r2SCAN+D3(BJ) gives As substituting for Se (site 2 of 4) in WSSe (P3m1) (8.33% As) a computed widest gap near the Fermi level of 0.426 eV and a computed gap between filled and empty levels of 0.000 eV. In the lab, WSSe (P3m1) shows an optical gap of 1.84 eV (film, 1 layer, photoluminescence band centre). PBEsol predicts that the Ge₃C (11-20) surface (P6₃mc) (7.3 Å slab) has an electron affinity of 4.1 eV. vdW-DF-cx predicts that the Li₄SrN₂ (110) surface (I4₁/amd) (4.0 Å slab) has a work function of 3.0 eV. PBE predicts that the Fe₃Co₂Ni (010) surface (Cmmm) (11.7 Å slab) has a work function of 4.7 eV. r2SCAN+rVV10 gives MnFeP₂S₆ (C2) a density of states within about 0.2 eV of the Fermi level of 0.447 states/eV per atom, a spin polarisation near the Fermi level of -71.39 % and a largest spin moment on one atom of 4.312 μB. LAK gives Hf3SiO8 (P-43m) a computed band gap of 5.0 eV. PBEsol predicts that the (001) surface of AuGa (Pnma) (9.5 Å film) has a mean distance to the nearest neighbour of 2.608 Å, a distance between the film's outermost nuclei of 8.470 Å and a shortest distance between two atoms of 2.574 Å. MACE-MPA-0 (machine-learned potential) predicts that In-site Sn in LiInOTe (Pmm2) (site fraction 1/8) (remark: doubtful: it relaxed to a cell whose proportions differ from the given one's by over 8%) has a substitution energy of 0.5 eV. r2SCAN gives a neutral Si vacancy defect (site 2 of 7) in SnSi₁₁ (R3) (24-atom cell, Si-rich growth conditions) a formation energy of 3.5 eV. PBEsol gives the (001) surface of rock-salt ScC (Fm-3m) (4.6 Å film) a work function of 4.6 eV. PBEsol predicts that the rock salt CdS (110) surface (Fm-3m) (13.3 Å slab) has a mean distance to the nearest neighbour of 2.624 Å, a distance between the film's outermost nuclei of 11.47 Å and a shortest distance between two atoms of 2.568 Å. RPBE predicts that the TiRhCoAl (110) surface (P4mm) (4.2 Å slab) has a work function of 4.4 eV. PBEsol gives the ordered Mg₀.₅Hg₀.₅Te (11-20) surface (R3m) (4.6 Å slab) an electron affinity of 3.5 eV. HSE06 gives Al2GaNP2 (P3m1) a computed widest gap near the Fermi level of 0.205 eV and a computed gap between filled and empty levels of 0.205 eV. PBE0 predicts that In4AlAs5 (Cm) has a computed widest gap near the Fermi level of 1.153 eV and a computed gap between filled and empty levels of 1.153 eV. SevenNet-0 (machine-learned potential) gives cubic LaTiO₃ (Pm-3m) a volume of 12 Å³/atom. Experiment gives it a volume of 12.05 Å³/atom (diffraction).